Calculated properties

Compound; Symmetry; Case; experimental value; Theory; Remark; Result
orthorhombic antimony trifluoride (SbF3); Pnma, orthorhombic; -; -; PBE; doubtful; direction-averaged hole mass mh (harmonic mean) 4.905 m₀
NbFeSb; F-43m; -; -; PBE; -; "polycrystalline shear modulus in the Voigt-Reuss-Hill approximation 79.54 GPa; Young's modulus E in the Hill approximation 205.6 GPa; C11 310.0 GPa; C12 92.47 GPa; C44 64.37 GPa"
tetragonal SrCaHfIrO6; I-4, tetragonal; -; -; PW91; -; magnetization M 0.09 Bohr magnetons per atom
monoclinic Hg2ZnTe3; C2, monoclinic; biaxial ε∥ = +2%, (100) plane; -; PBEsol; -; calculated band gap 0.26 eV
Ge7Si; Amm2; +6.75% shear strain between [001] and [100]; -; PET-OMAD-S (machine-learned potential); without LO-TO splitting; ω_max(Γ) 387 1/cm
tetragonal Zn4NSbBr2; I-4m2, tetragonal; -; -; PET-OMAD-S (machine-learned potential); -; heat of formation -0.02 eV per atom
monoclinic Li2Mn3NbO8; C2/m, monoclinic; -; -; vdW-DF; -; magnetization M 0.28 Bohr magnetons per atom
NbSeTe; -; 2D slab; -; PBEsol; -; work function 4.75 eV
monoclinic In4P3As; Cm, monoclinic; -; -; SevenNet-0 (machine-learned potential); -; heat of formation -0.22 eV per atom
tetragonal W6PtPd; P4/mmm, tetragonal; -; -; PBE; -; average DOS within approximately ±0.2 eV of the Fermi level 0.776 states/eV per atom
WMoS2Se2; P-6m2; +1% biaxial strain in the (0001) plane; WMoS2Se2 (alloy, P63/mmc): optical gap 1.74 eV (nanostructure, UV-Vis absorbance); PBEsol+D3(BJ)-ATM; -; calculated band gap 0.64 eV
tetragonal Pd3Fe; I4/mmm, tetragonal; -; Pd3Fe (Cu3Au (L1_2) type, ordered, Pm-3m): ordered moment 3 μB (for Fe, extrapolated to 0 K, neutron diffraction and magnetization); PBEsol; -; "average DOS within approximately ±0.2 eV of the Fermi level 0.748 states/eV per atom; mean magnitude of the group velocity on the Fermi surface 2.981 10⁵ m/s; near-EF spin polarization -43.29 %; highest spin moment of any atom 3.203 μB"